Calculated properties

Compound & Space group & Case & Functional & Result & expt. \\
\hline
ordered Sn$_{0.375}$Ge$_{0.625}$ & Fmm2 & - & DFT-r2SCAN & length of lattice vector a 8.495 Å; lattice constant b 8.519 Å; c-axis lattice parameter 12.06 Å & - \\
In$_2$Ga$_3$Al$_3$N$_8$ & R3m & C on the N site (site 1 of 8), doped with 12.5% carbon & DFT-r2SCAN & length of lattice vector a 3.013 Å; c-axis lattice parameter 60.37 Å; average nearest-neighbor distance at the 6-coordinate dopant site 2.188 Å; relative variation of the volume per atom 1.433 % & - \\
Hf$_5$Ge$_3$ & P6$_3$/mcm & In on the Hf site (8-fold site), 1/20 substitution & DFT-r2SCAN & length of lattice vector a 7.965 Å; c-axis lattice parameter 5.551 Å; average nearest-neighbor distance at the 8-coordinate dopant site 2.867 Å; relative variation of the volume per atom 0.521 % & - \\
Zn$_3$V$_2$O$_8$ & Cmce & - & DFT-HSE06 & length of lattice vector a 6.102 Å; lattice constant b 11.55 Å; c-axis lattice parameter 8.255 Å & a = 6.088, b = 11.489, c = 8.28 Å (single crystal, single-crystal X-ray diffraction, on the paper's own axes) \\
Mg2CdZn3Te6 & P1 & - & DFT-r2SCAN & length of lattice vector a 4.436 Å; lattice constant b 7.301 Å; c-axis lattice parameter 11.83 Å & - \\
Ti$_5$V$_3$C$_2$N$_2$ & Cm & - & DFT-r2SCAN & length of lattice vector a 6.939 Å; lattice constant b 6.838 Å; c-axis lattice parameter 6.023 Å; ρ 5.162 g/cm^3; average nearest-neighbour interatomic distance 2.022 Å; β (conventional cell) 90.02 deg & - \\
Tl$_4$ZrTe$_4$ & C2/m & I on the Te site (next to 4 Tl and 2 Zr), 1/12 substitution & DFT-r2SCAN & length of lattice vector a 15.09 Å; lattice constant b 4.367 Å; c-axis lattice parameter 11.21 Å; average nearest-neighbor distance at the 6-coordinate dopant site 3.478 Å; relative variation of the volume per atom 0.368 % & - \\
In$_7$NP$_6$ & Cm & - & DFT-r2SCAN & length of lattice vector a 7.045 Å; lattice constant b 28.74 Å; c-axis lattice parameter 4.081 Å & - \\
Li$_3$YAs$_2$ & C2/m & - & DFT-r2SCAN & length of lattice vector a 7.318 Å; lattice constant b 4.223 Å; c-axis lattice parameter 6.783 Å & - \\
Ti$_2$NbPd$_8$ & C2/m & - & DFT-r2SCAN & length of lattice vector a 13.97 Å; lattice constant b 3.963 Å; c-axis lattice parameter 6.390 Å; ρ 10.35 g/cm^3; average nearest-neighbour interatomic distance 2.646 Å; β (conventional cell) 109.4 deg & - \\
4Hb-TaS$_2$ & - & Cl on the S site (site 1 of 2), 1/24 substitution & r2SCAN+D3(BJ) & length of lattice vector a 3.347 Å; c-axis lattice parameter 23.81 Å; average nearest-neighbor distance at the 3-coordinate dopant site 2.627 Å; relative variation of the volume per atom 0.603 % & - \\
Co$_5$Ni$_3$ & Cmmm & Mn on the Co site (site 1 of 3), 1/20 substitution & DFT-r2SCAN & length of lattice vector a 7.000 Å; lattice constant b 7.154 Å; c-axis lattice parameter 3.434 Å; average nearest-neighbor distance at the 12-coordinate dopant site 2.522 Å; relative variation of the volume per atom 0.963 % & - \\
Ag5Al7 & Pm & Pt substituting for Ag (site 4 of 5), 1 in 10 & DFT-r2SCAN & length of lattice vector a 5.704 Å; lattice constant b 3.918 Å; c-axis lattice parameter 9.153 Å; average nearest-neighbor distance at the 12-coordinate dopant site 2.833 Å; relative variation of the volume per atom -1.541 % & - \\
Ba3HfTi2O9 & Amm2 & N substituting for O (next to 2 Ti), 5.56% N & DFT-r2SCAN & length of lattice vector a 12.11 Å; lattice constant b 5.796 Å; c-axis lattice parameter 5.840 Å; average nearest-neighbor distance at the 2-coordinate dopant site 2.036 Å; relative variation of the volume per atom 0.631 % & - \\
TmCo2Ge2 & I4/mmm & - & DFT-PBEsol & length of lattice vector a 3.883 Å; c-axis lattice parameter 10.08 Å; ρ 9.442 g/cm^3; average nearest-neighbour interatomic distance 2.446 Å; minimum distance between any two atoms 2.300 Å & a = 3.94, c = 10.01 Å (powder X-ray diffraction) \\
Y$_4$AuCu$_2$Zn & R-3m & - & DFT-r2SCAN & length of lattice vector a 4.971 Å; c-axis lattice parameter 24.51 Å & - \\
Ir$_2$Si & Pnma & As on the Si site, 1/8 substitution & DFT-r2SCAN & length of lattice vector a 5.303 Å; lattice constant b 3.997 Å; c-axis lattice parameter 7.697 Å; average nearest-neighbor distance at the 7-coordinate dopant site 2.504 Å; relative variation of the volume per atom 1.088 % & - \\
monoclinic wolframite ScNbO$_4$ & - & K on the Sc site, 1/8 substitution & DFT-HSE06 & length of lattice vector a 4.825 Å; lattice constant b 5.735 Å; c-axis lattice parameter 5.177 Å; average nearest-neighbor distance at the 6-coordinate dopant site 2.508 Å; relative variation of the volume per atom 3.241 % & - \\
Mn$_3$CuAl$_4$ & P4/mmm & - & DFT-PBEsol & length of lattice vector a 2.754 Å; c-axis lattice parameter 13.45 Å & - \\
Cs$_2$Ge$_3$Te$_5$ & C2/m & Al on the Ge site (6-fold site), 1/9 substitution & DFT-r2SCAN & length of lattice vector a 17.61 Å; lattice constant b 4.450 Å; c-axis lattice parameter 11.27 Å; average nearest-neighbor distance at the 6-coordinate dopant site 2.850 Å; relative variation of the volume per atom 0.382 % & - \\
In4BSb5 & Cm & - & DFT-r2SCAN & length of lattice vector a 7.722 Å; lattice constant b 22.32 Å; c-axis lattice parameter 4.421 Å & - \\
Mg$_2$Sc$_3$Ni$_2$ & Cmmm & - & DFT-PBEsol & length of lattice vector a 3.661 Å; lattice constant b 21.56 Å; c-axis lattice parameter 3.373 Å; ρ 3.753 g/cm^3; average nearest-neighbour interatomic distance 2.646 Å; minimum distance between any two atoms 2.351 Å & - \\
CuAl2-type Ta$_2$Ni & - & Ag on the Ni site, 1/8 substitution & DFT-r2SCAN & length of lattice vector a 6.241 Å; c-axis lattice parameter 4.859 Å; average nearest-neighbor distance at the 10-coordinate dopant site 2.676 Å; relative variation of the volume per atom 2.034 % & - \\
Mg2La & P63/mmc & Cd substituting for Mg (site 1 of 2), 1 in 24 & DFT-r2SCAN & length of lattice vector a 6.224 Å; c-axis lattice parameter 10.09 Å; average nearest-neighbor distance at the 6-coordinate dopant site 3.084 Å; relative variation of the volume per atom -0.623 % & - \\